When InAu2Bi in Pm is calculated with MACE-MPA-0 (machine-learned potential) (remark: doubtful: it relaxed to a cell whose proportions differ from the given one's by over 8%), the E_form is -0.13 eV/atom. When AuAg2In in I-4m2 is calculated with BEEF-vdW, the mean atomic volume is 19.7 Å³ per atom. When tungsten digermanide in I4/mmm is calculated with DFT (PBEsol), the E_form is -0.03 eV/atom. When RbCaH2F in P4/mmm is calculated with r2SCAN meta-GGA, the a is 4.492 Å, the c-axis length is 4.463 Å, the D_calc is 2.702 g/cc, the mean nearest-neighbour distance is 2.424 Å, the shortest bond length from Ca to its first coordination sphere is 2.232 Å and the longest Ca bond length in the first coordination shell is 2.246 Å. We ran r2SCAN meta-GGA on NaCa2TaO5 in Immm and found that its mean atomic volume is 14.0 Å³ per atom. When CaRhAl5 in P4/mmm is calculated with OFR2, the DOS near E_F (about ±0.2 eV) is 0.324 states/eV per atom. We ran r2SCAN meta-GGA on VIrGe in F-43m and found that its D_calc is 10.74 g/cc, its mean nearest-neighbour distance is 2.512 Å, its a is 5.801 Å and its ⟨d_NN⟩ (Ir site, 8-fold coordination) is 2.512 Å. We ran r2SCAN meta-GGA on Ag3Al5 in Amm2 and found that its EPC constant λ is 0.399 and its electron mean free path λ (300 K) is 12.24 nm. When Pd3Cu5 in Cmmm (+2.4% uniaxial strain along [001]) is calculated with DFT (PBEsol), the DOS near E_F (about ±0.2 eV) is 0.432 states/eV per atom, the strain-induced change in total energy is 1.632 meV/atom and the σ_uniaxial (tensile > 0) is 1.741 GPa. When Y4In3GaSe2 in Pm (+0.8% uniaxial strain along [010]) is calculated with r2SCAN meta-GGA (remark: without LO-TO splitting), the top zone-centre optical mode is 226 1/cm. When Ta4Se3S5 in P3m1 is calculated with rVV10 (remark: without LO-TO splitting), the top zone-centre optical mode is 343 1/cm. When chalcopyrite AIS in I-42d (+2% uniaxial strain along [100]) is calculated with SevenNet-0 (machine-learned potential), the mean atomic volume is 25.4 Å³ per atom. Experimentally, unstrained AgInS2 (I-42d) has a volume of 24.16 Å³/atom (diffraction). When CsGdO2 in P63/mmc is calculated with MACE-MPA-0 (machine-learned potential), the E_form is -2.71 eV/atom. When CaAu2GeS4 in I222 (on the lattice of CaAg2GeS4) is calculated with PET-OMat-S (machine-learned potential), the lowest optical-branch frequency at the BZ center (negative for an imaginary mode) is 21.04 1/cm. We ran DFT (PBEsol) on Ta6CN2 in P312 and found that its elastic tensor component C33 is 520.1 GPa, its elastic tensor component C44 is 174.9 GPa, its Hill-averaged Poisson ratio is 0.269, its v_L (polycrystal) is 5.736 km/s, its transverse acoustic velocity v_T in polycrystalline form is 3.224 km/s and its elastic-constant Debye temperature T_D is 451.6 K. When B1 caesium fluoride (+1.6% uniaxial strain along [001]) is calculated with r2SCAN meta-GGA, the mean atomic volume is 27.5 Å³ per atom. When unstrained CsF (Fm-3m) is measured, the volume is 27.11 Å³/atom (diffraction).